Simulation summary

Ba4Ga3Si5 (space group P3m1, No. 156) / PBEsol / volume: 25 Å³/atom
Sn4BN3 (space group Pm-3m, No. 221) / r2SCAN+SOC / volume: 14 Å³/atom
Rb2CdF2Cl2 (space group I4/mmm, No. 139), at a pressure of 3 GPa / PBEsol / volume: 22 Å³/atom
Na2AuF (space group R-3m, No. 166) / PBEsol / volume: 16 Å³/atom
B2NAs (space group P-4m2, No. 115), at a pressure of 5 GPa / GFN1-xTB (tight binding) / volume: 9 Å³/atom
K2NaLiS2 (space group P-4m2, No. 115) / PET-MAD-S 1.6 (machine-learned potential) / volume: 24 Å³/atom
Zr2Ge (space group I4/mcm, No. 140) / LDA / volume: 19 Å³/atom
Ta2WSnSe8 (space group P3m1, No. 156) / optB88-vdW / volume: 24 Å³/atom
full-Heusler HfPd2In / r2SCAN / volume: 18 Å³/atom
FePb2 (space group Fmmm, No. 69) / HSE06 / volume: 24 Å³/atom
Al4PAs2Sb (space group I-42m, No. 121) / WC / volume: 24 Å³/atom
orthorhombic SiS2 (space group Ibam), -1.5% uniaxial strain along [100] / PBEsol+D3(BJ) (remark: doubtful: it relaxed to a cell whose proportions differ from the given one's by over 8%) / volume: 22 Å³/atom; vs observed: unstrained SiS2 (Ibam): volume 24.65 Å³/atom (diffraction)
PdNi2Al3 (space group P4/mmm, No. 123) / r2SCAN / volume: 13 Å³/atom
HfGeP (space group P4/nmm, No. 129) / N12 / volume: 16 Å³/atom
Cs2KRbAg2Sb2 (space group Pm) / r2SCANh / volume: 40 Å³/atom
Mg4STe3 (space group Amm2, No. 38) / HISS / volume: 30 Å³/atom
Cr3Si-type V3Pt, +0.8% (001) biaxial strain / MEAM (force field) / volume: 14 Å³/atom; vs observed: unstrained V3Pt (Pm-3n): volume 13.89 Å³/atom (diffraction)
SrZnC2O6 (space group R-3), +1.5% biaxial strain in the (10-10) plane / HSE06 / volume: 12 Å³/atom
B3AlN3As (space group Pm, No. 6) / r2SCAN / volume: 10 Å³/atom
Sc3CoAl3Sn2 (space group P-62m) / HSE12s / volume: 19 Å³/atom
MnP-type nickel monosilicide, +4.5% (001) biaxial strain / HSE12s (remark: doubtful: it relaxed to a cell whose proportions differ from the given one's by over 8%) / volume: 12 Å³/atom; vs observed: unstrained NiSi (Pnma): volume 12.15 Å³/atom (diffraction)
zirconium diselenide (space group R-3m, No. 166) / CHGNet 0.3.0+D3(BJ) (machine-learned potential) / volume: 25 Å³/atom
Ag2Ga2GeO6 (space group C2/m, No. 12), at a pressure of 9 GPa / PET-OMat-S (machine-learned potential) / volume: 12 Å³/atom
cesium tetrachlorozincate (space group I4/mmm, No. 139) / PBEsol+D3 / volume: 30 Å³/atom
Pd2PtIn3 (space group P-3m1, No. 164) / BEEF-vdW / volume: 19 Å³/atom
Ca4La4IrRu (space group I4/mmm), +1% biaxial strain in the (001) plane / r2SCAN / volume: 37 Å³/atom
ScTiP2 (space group R-3m, No. 166), at a pressure of 5 GPa / BEEF-vdW / volume: 16 Å³/atom
MgAg2SiS4 (space group I-42m), at 2 GPa / r2SCAN / volume: 21 Å³/atom
rock-salt scandium monoselenide, +1.5% (110) biaxial strain / MS2 / volume: 21 Å³/atom; vs observed: unstrained ScSe (Fm-3m): volume 20.09 Å³/atom (diffraction)
Ca3HgF8 (space group Pm-3m, No. 221) / PBEsol / volume: 14 Å³/atom
monoclinic wolframite scandium niobate / LDA / volume: 11 Å³/atom
BaMgAsH (space group P3m1, No. 156) / PET-OMat-S (machine-learned potential) / volume: 23 Å³/atom